Simulation summary

formula & space group & system & theory & remark & result & expt. \\
\hline
MgLa$_2$Rh$_4$Si$_3$ & P$\bar{4}$m2 & neutral rhodium-on-silicon antisite (5-fold site), 30-atom cell & r2SCAN meta-GGA & - & average displacement of first-nearest-neighbor atoms away from the defect site 0.107 Å; largest displacement of a host atom 0.456 Å & - \\
ZrTiSn2Se8 & P2 & - & r²SCAN+D3(BJ) & - & mean interatomic distance between tin and its 6 nearest neighbouring atoms 2.711 Å; mean interatomic distance between titanium and its 6 nearest neighbouring atoms 2.589 Å & - \\
Nb2GaC MAX phase & P63/mmc & N substituting for C, 1 in 8 & HSE06 hybrid DFT & - & DOS within ~0.4 eV of E$_F$ 0.315 states/eV per atom & - \\
Hf$_5$Ga & Cmmm & - & r2SCAN meta-GGA & - & a 4.342 Å; b-axis length 13.29 Å; lattice constant c 4.313 Å & - \\
MgVO2 & I41/amd & Na substituting for Mg, 1 in 8 & SOGGA11-X & doubtful: the k-mesh, or the interpolation on it, may be too coarse & computed largest gap near E$_F$ 1.816 eV; computed energy of the lowest unoccupied state relative to the highest occupied state 0.000 eV & - \\
HfTaSe$_3$Te & P3m1 & arsenic-on-tellurium substitution, 1 in 4 & r²SCAN+rVV10+SOC & - & DOS within ~0.4 eV of E$_F$ 0.340 states/eV per atom & - \\
TiPt$_3$Si$_6$ & P3m1 & neutral missing silicon atom (site 5 of 6), 30-atom cell, from the pure elements & PET-OMat-S (machine-learned potential) & - & E$_f$ 1.00 eV & - \\
RuCo$_2$Cu & P4/mmm & neutral cobalt-on-ruthenium antisite, 32-atom cell & r2SCAN meta-GGA & - & DOS within ~0.4 eV of E$_F$ 0.585 states/eV per atom; spin polarization near E$_F$ -33.23 %; net μ$_{spin}$ per cell 45.8 μ_B; maximum spin magnetic moment on a single atom 2.063 μ_B & - \\
Au$_3$Al$_2$ & Pnma & - & HSE06 hybrid DFT & - & DOS within ~0.4 eV of E$_F$ 0.191 states/eV per atom & - \\
(100)-oriented Co$_2$Ni surface & I4/mmm & 3.7 Å film & DFT (PBEsol) & - & WF 4.50 eV & - \\
(110)-oriented VNiGa surface & I4mm & 15.1 Å film & HSE06 hybrid DFT & - & computed band gap E$_g$ 0.00 eV & - \\
LaAg$_5$ & P6/mmm & copper-on-silver substitution (6-fold site), 1 in 30 & r2SCAN meta-GGA & - & DOS within ~0.4 eV of E$_F$ 0.591 states/eV per atom & - \\
Fr2AgF6 & Fm-3m & neutral Fr vacancy, 36-atom cell, from the pure elements & r²SCAN-L & doubtful: it includes the strain energy of another functional's geometry & E$_f$ 5.82 eV & - \\
RhAgP2O8 & C2/m & neutral P vacancy, 36-atom cell & r²SCAN-L & - & DOS within ~0.4 eV of E$_F$ 0.337 states/eV per atom; spin polarization near E$_F$ 11.58 %; net μ$_{spin}$ per cell 3.123 μ_B; maximum spin magnetic moment on a single atom 0.629 μ_B & - \\
Pt$_2$Te$_3$ & R$\bar{3}$c & neutral interstitial tellurium, 30-atom cell, Te-rich & DFT (PBEsol) & - & E$_f$ 2.04 eV & - \\
In$_4$HgSeTe$_2$ & P2/m & neutral missing indium atom (next to 1 Hg, 2 Se and 3 Te), 32-atom cell & r²SCAN+SOC & - & DOS within ~0.4 eV of E$_F$ 0.353 states/eV per atom & - \\
(001)-oriented Ni$_4$InSn$_6$ surface & I$\bar{4}$2m & 14.1 Å film & DFT-LDA & doubtful: it includes the strain energy of another functional's geometry & surface energy 0.70 J/m² & - \\
(110)-oriented BaPt$_2$Sb$_2$ surface & C2/m & 19.1 Å film & r²SCAN+rVV10+SOC & doubtful: it includes the strain energy of another functional's geometry & surface energy 0.82 J/m² & - \\
Ti$_2$PdSi$_2$ & P4/mbm & - & MACE-MPA-0 (machine-learned potential) & - & mean atomic volume 14.9 Å³/atom & - \\
ZrPtIn & F$\bar{4}$3m & neutral missing platinum atom, 24-atom cell, from the pure elements & SCAN+rVV10 & doubtful: it includes the strain energy of another functional's geometry & E$_f$ 3.43 eV & - \\
Zr$_2$CrTi$_2$Mn & Cmcm & - & DFT (PBEsol) & - & DOS within ~0.4 eV of E$_F$ 1.099 states/eV per atom; shear modulus (VRH average) 34.99 GPa; Young's modulus E in the Hill approximation 97.17 GPa; highest phonon frequency at q = 0 for the cell used in the calculation 313.5 cm-1; ν (Hill average) 0.389; polycrystalline P-wave velocity 5.389 km/s & - \\
(100)-oriented Au$_4$Sn$_2$Bi$_3$ surface & C2/m & 11.8 Å film & HSE06 hybrid DFT & doubtful & DOS within ~0.2 eV of E$_F$ 0.288 states/eV per atom & - \\
La$_3$Cu$_2$Al$_3$ & P2$_1$/m & - & SOGGA & - & DOS within ~0.4 eV of E$_F$ 0.783 states/eV per atom & - \\
Cd$_2$Hg$_3$S$_3$Se$_2$ & Imm2 & antimony-on-selenium substitution (site 2 of 2), 1 in 6 & r2SCAN meta-GGA & - & a 4.243 Å; b-axis length 4.243 Å; mean dopant–neighbour distance over the 4 closest atoms 2.747 Å; change in cell volume per atom 1.208 % & - \\
TiCu3Zn4 & P4/mmm & Mn substituting for Cu (site 2 of 3), 1 in 12 & SevenNet-l3i5 (machine-learned potential) & doubtful: it relaxed to a cell whose proportions differ from the given one's by over 8% & substitution energy -0.16 eV & - \\
GaBiO$_4$ & Cmmm & nitrogen-on-oxygen substitution (next to 1 Bi and 2 Ga), 1 in 16 & MS-B86bl & - & net μ$_{spin}$ per cell 1 μ_B; maximum spin magnetic moment on a single atom 0.631 μ_B & - \\
Mn$_4$CoPt$_3$ & Pmmm & - & DFT (PBEsol) & - & mean atomic volume 13.7 Å³/atom & - \\
PdSe2O5 & C2/c & Sb substituting for Se, 1 in 8 & DD-r²SCANH & doubtful & computed largest gap near E$_F$ 1.692 eV & - \\
(010)-oriented Ta$_5$Mo surface & Cmmm & 13.8 Å film & r²SCAN+rVV10+SOC & - & surface energy 3.03 J/m² & - \\
KLiPdCl$_6$ & P312 & bromine-on-chlorine substitution, 1 in 36 & r2SCAN meta-GGA & - & substitution energy 0.26 eV & - \\
(110)-oriented CdSn$_4$Te$_5$ surface & I4 & 13.9 Å film & DFT-LDA & - & WF 4.50 eV & - \\
CuSiO3 & Pmma & Mg substituting for Si, 25% Mg & r²SCANh & not the ground state & computed largest gap near E$_F$ 2.209 eV; net μ$_{spin}$ per cell 2 μ_B; maximum spin magnetic moment on a single atom 0.448 μ_B & undoped CuSiO3 (dehydrated dioptase, R-3): band gap 3.52 eV (powder, 300 K, UV-VIS reflectance) \\